Simulation summary

## Sr2PI in P-3m1, trigonal
DFT-HSE06 results
calculated band gap: 2.2 eV

## CuScSn in P6_3mc, hexagonal, using the CuTiSn cell parameters
DFT-HSE06 results
calculated band gap: 0.0 eV

## BaLa in P-6m2, hexagonal
HSEsol results
calculated band gap: 0.0 eV

## Rh2AgGa3 in P4/mmm, tetragonal
DFT-HSE06 results
remark: doubtful: it relaxed to a cell whose proportions differ from the given one's by over 8%
calculated band gap: 0.0 eV

## Nb2Ru2CN in Imm2
HSE12s+SOC results
calculated band gap: 0.0 eV

## HfCr2SiC4 in P3m1
DFT-HSE06 results
calculated band gap: 0.0 eV

## CoPtF6 in R-3, +1.6% biaxial strain in the (10-10) plane, other dimensions held
DFT-r2SCAN results
remark: doubtful: two programs disagree under PBEsol
calculated band gap: 1.4 eV

## Cd3HgSb4As4 in R3m, rhombohedral, +4.5% (0001) biaxial strain, out-of-plane dimension fixed
DFT-HSE06 results
calculated band gap: 0.0 eV

## YPdAu4 in R3m, rhombohedral
HSEsol results
calculated band gap: 0.0 eV

## GaAl2P3 in Imm2, orthorhombic, at 4 GPa
DFT-r2SCAN results
calculated band gap: 1.8 eV

## MgZn5 in P-62m
DFT-HSE06 results
calculated band gap: 0.0 eV
measured: MgZn5 (phase not stated): band gap = 0 eV (metallic, no gap)

## Mg2In2S3Te2 in P-3m1
vdW-DF3-opt1 results
calculated band gap: 1.1 eV

## VRu2Zn in Fm-3m, cubic, at 10 GPa
HISS+SOC results
calculated band gap: 0.0 eV

## LT-TiPtGe, (110)-plane biaxial strain: -1.5%
DFT-HSE06 results
calculated band gap: 1.6 eV

## TaMo4 in I4/m, tetragonal, (001)-plane biaxial strain: +1.2%
DFT-HSE06 results
calculated band gap: 0.0 eV

## La6As2SbBi3 in C2/m
DFT-HSE06 results
calculated band gap: 0.0 eV

## SrBrI in P4/nmm
revM11 results
calculated band gap: 9.2 eV
measured: SrBrI (Pnma): optical gap = 5.7 eV (78 K)

## Mg3Zn2Te5 in I-4m2, on the lattice of Cd3Zn2Te5
DFT-HSE06 results
calculated band gap: 2.5 eV

## LaPtGa3 in I4mm, tetragonal
DFT-HSE06 results
calculated band gap: 0.0 eV

## AuAsS in Pnma, orthorhombic
DFT-HSE06 results
calculated band gap: 0.0 eV

## B2NP in R3m, -0.75% biaxial strain in the (0001) plane
HISS results
calculated band gap: 1.2 eV

## TiTa2Mo5 in I4/mmm, tetragonal
DFT-r2SCAN results
calculated band gap: 0.0 eV

## RbKPdH2 in I4mm, tetragonal
AM05 results
calculated band gap: 1.0 eV

## Hf2ZrIn3 in Cmmm, orthorhombic
HISS results
calculated band gap: 0.0 eV

## PN2F5 in Immm, orthorhombic
r2SCAN+D3(BJ) results
calculated band gap: 7.7 eV

## Eu3Mg2Cu2P4 in P-3m1, trigonal, using the Ba3Mg2Cu2P4 cell parameters
DFT-HSE06 results
remark: doubtful
calculated band gap: 0.3 eV

## cubic RbBH4 in F-43m, cubic
DFT (LDA) results
calculated band gap: 5.7 eV

## w-BN in P6_3mc, hexagonal, uniaxially strained by +2.4% along [11-20], zero transverse strain
TASK results
calculated band gap: 6.3 eV
measured: unstrained BN (h-BN, P63/mmc): band gap = 5.97 eV (approximate)

## TiPdCu in I4mm, tetragonal
HISS+SOC results
calculated band gap: 0.0 eV

## In3AlN4 in R3m, rhombohedral
DFT-HSE06 results
calculated band gap: 1.1 eV

## Li2O in Fm-3m, cubic, (110)-plane biaxial strain: -3%
DFT-HSE06 results
calculated band gap: 6.6 eV
measured: unstrained Li2O (Fm-3m): band gap = 8.0 eV

## La2TeS in R3m, rhombohedral, using the Y2TeS cell parameters
DFT-r2SCAN results
calculated band gap: 0.0 eV